First-principles data

trigonal TiSn3S8 (P3m1) by HSEsol -> calculated E_g (direct) 1.401 eV
trigonal TiCo2NiSi5 (P3m1), +1.6% uniaxial deformation along [11-20] by hybrid DFT (HSE06) -> density of states N(E) averaged over approximately E_F ± 0.2 eV 0.263 states/eV per atom
monoclinic Sc4SSe5 (C2/m), +1.6% uniaxial deformation along [100] by PET-OMAD-S (machine-learned potential) -> volume 22.9 A^3/atom
monoclinic PbSi4C5 (Cm) by PET-OMat-S (machine-learned potential) -> lowest zone-centre optic mode frequency (negative when imaginary) 123.4 cm-1
monoclinic Cu2CdGeS2Se2 (C2) by MACE-MPA-0 (machine-learned potential) -> formation energy -0.38 eV/atom
trigonal KAg3CdC6N6 (P312), ε_biax = +0.5% in the (0001) plane by MS1 -> effective mass of electrons 0.62 mₑ
NbNi3 (Pmmn) by hybrid DFT (HSE06) -> formation energy -0.23 eV/atom; vs measured: formation enthalpy -130 kJ/mol (give or take 0.049, by calorimetry)
Mo4Au3O12 (Im-3) by BEEF-vdW -> density of states N(E) averaged over approximately E_F ± 0.4 eV 0.305 states/eV per atom
tetragonal Mo3Cr2 (P4/mmm) by hybrid DFT (HSE06) -> density of states N(E) averaged over approximately E_F ± 0.2 eV 0.251 states/eV per atom
rhombohedral Sc4RhPt2Pd (R-3m) by WC -> density of states N(E) averaged over approximately E_F ± 0.2 eV 0.603 states/eV per atom
ScSb3Se4Te2, sheet, +2% uniaxial strain in its plane, at right angles to a shortest lattice vector by hybrid DFT (HSE06) (remark: doubtful) -> electron affinity (EA) 4.67 eV
monoclinic Pb2HgSTeSe (Cm) by DFT (PBEsol) -> volume 27.7 A^3/atom
Cs2MnF6 (P-3m1), +2% biaxial strain in the (0001) plane by vdW-DF-cx -> net magnetization 0.33 Bohr magnetons per atom
La4SnSe3 (I4/mmm) by rSCAN -> calculated bandgap energy 0.00 eV
monoclinic Ca2FeN2 (C2/m) by hybrid DFT (HSE06) (remark: not the ground state) -> net magnetization 0.60 Bohr magnetons per atom
orthorhombic Ca4AuCu3 (Pmm2) by DFT (PBEsol) -> formation energy -0.28 eV/atom
orthorhombic Al4PAs3 (Amm2) by rev-vdW-DF2 -> calculated bandgap energy 1.30 eV
hexagonal Na3Ba3As2Bi (P-62m), at a pressure of 3 GPa by TPSSh -> volume 29.8 A^3/atom
rhombohedral PbZnSSe (R3m), at a pressure of 1 GPa by r2SCAN+rVV10 -> volume change -2.338 %
Fe3Co3Ni (I4mm) by SevenNet-l3i5 (machine-learned potential) (remark: doubtful: it relaxed to a cell whose proportions differ from the given one's by over 8%) -> modulus of rigidity (Hill average) 114.6 GPa, E_Hill 307.2 GPa, stiffness matrix element C11 490.8 GPa, stiffness matrix element C12 156.1 GPa, stiffness matrix element C13 301.1 GPa, stiffness matrix element C33 400.5 GPa
orthorhombic CS2 (Cmce) by hybrid DFT (HSE06) -> calculated bandgap energy 3.84 eV
monoclinic Fe3Co4Pd (Pm), ε_biax = +1.5% in the (001) plane by PET-OMat-S (machine-learned potential) -> volume 12.0 A^3/atom
tetragonal RbTl2TaSe4 (I-42m) by DFT (PBEsol) -> effective mass of electrons 1.00 mₑ
triclinic C12H14Cl2N2O8 (P-1), at a pressure of 1.5 GPa by rVV10 -> volume 9.3 A^3/atom; vs measured: C12H14Cl2N2O8 (P-1) at ambient pressure: volume 10.17 Å³/atom (120 K, diffraction)
cubic LaZn2In (Fm-3m) by DFT (PBEsol) -> volume 21.2 A^3/atom
monoclinic C6H18BGaO (P21/c), at a pressure of 0.5 GPa by optB88-vdW -> volume 8.2 A^3/atom; vs measured: C6H18BGaO (P21/c) at ambient pressure: volume 9.26 Å³/atom (190 K, diffraction)
Au5Pt (P-62m) by PET-OMat-S (machine-learned potential) -> stiffness matrix element C44 20.01 GPa, Poisson's ratio (Voigt–Reuss–Hill average) 0.438, polycrystalline longitudinal sound velocity 3.091 km s⁻¹, polycrystalline shear wave velocity 1.026 km s⁻¹, Debye temperature from elastic constants 133.7 K
Sr2AlNbO6 (Fm-3m) by SevenNet-l3i5 (machine-learned potential) -> modulus of rigidity (Hill average) 92.33 GPa, E_Hill 233.9 GPa, stiffness matrix element C11 267.9 GPa, stiffness matrix element C12 116.9 GPa, stiffness matrix element C44 105.6 GPa, Poisson's ratio (Voigt–Reuss–Hill average) 0.267
orthorhombic FePt2Mn (Pmmm) by DFT (PBEsol) (remark: not the ground state) -> bulk modulus B 185 GPa
monoclinic Ba2Cd4Si3GeO14 (Pm) by DFT (PBEsol) -> formation energy -2.21 eV/atom
rhombohedral Mg4Pd3Cd (R-3m), at the lattice parameters of Mg4Pd3Zn by DFT (PBEsol) -> density of states N(E) averaged over approximately E_F ± 0.2 eV 0.352 states/eV per atom, modulus of rigidity (Hill average) 34.72 GPa, E_Hill 94.04 GPa, stiffness matrix element C11 180.6 GPa, stiffness matrix element C12 82.11 GPa, stiffness matrix element C13 62.09 GPa
tetragonal CoNi2Ga3 (P4/mmm) by DFT (LDA) -> density of states N(E) averaged over approximately E_F ± 0.2 eV 0.535 states/eV per atom